Crystal	Symmetry	System	measured	Theory	Remark	Result
Au1 Zr2(100)	I4/mmm	film thickness 6.6 Å	-	WC	-	computed band gap Eg 0.00 eV
RuCoAl	Cmcm	-	-	PET-OMat-S (machine-learned potential)	without LO-TO splitting	highest Γ-point phonon frequency 397 1/cm
SnPbSi4Ge6	C222	-	-	PBEsol	-	electronic density of states near the Fermi level (within about 0.4 eV) 0.080 states/eV per atom; energy of mixing ΔE_mix (reference states: SnSi₂Ge₃ and PbSi₂Ge₃, both in space group I4̄m2) 0.863 meV atom⁻¹
In1 S1 Se2 Y1	-	Ca(Y) center in a sheet, with 25% calcium	-	r²SCAN	-	largest local magnetic moment (spin contribution) 0.068 μ_B
nickel cobalt sulfide	I4₁/amd	Coᵢ⁰ center, pure-element reservoirs, 28-atom supercell	-	PBEsol	-	formation enthalpy 0.45 eV
Ag1 I6 Li1 Re1	R3	-	-	rev-vdW-DF2	-	largest local magnetic moment (spin contribution) 2.194 μ_B
Pd3Zn	P63/mmc	(0001) surface, 9.0 Å film	-	PBEsol	-	computed band gap Eg 0.00 eV
C2 Hf1 N2 Zr3	Cm	-	-	PET-OMat-S (machine-learned potential)	-	E_f -1.43 eV/atom
O1 Si1 Zr1	P4/nmm	-	-	optB88-vdW	-	electronic density of states near the Fermi level (within about 0.4 eV) 0.197 states/eV per atom
Hf1 O8 Ti1 Zr2	I4̄	V(Zr)⁰ center (4-fold site), pure-element reservoirs, 24-atom supercell	-	SevenNet-0 (machine-learned potential)	-	formation enthalpy 15.03 eV
Na7Al3O8	P-1	-	a = 7.972, b = 5.851, c = 11.272 Å (X-ray diffraction, on the paper's own axes)	r²SCAN	-	unit-cell parameter a 5.836 angstrom; unit-cell edge length b 7.929 angstrom; cell parameter along the c axis 11.26 angstrom
S4 Sn1 Zr1	-	thin (110)-oriented layer, approx. thickness: 8 Å, orientation: {100} (parent cubic basis)	-	PBEsol	-	computed lowest direct bandgap 0.920 eV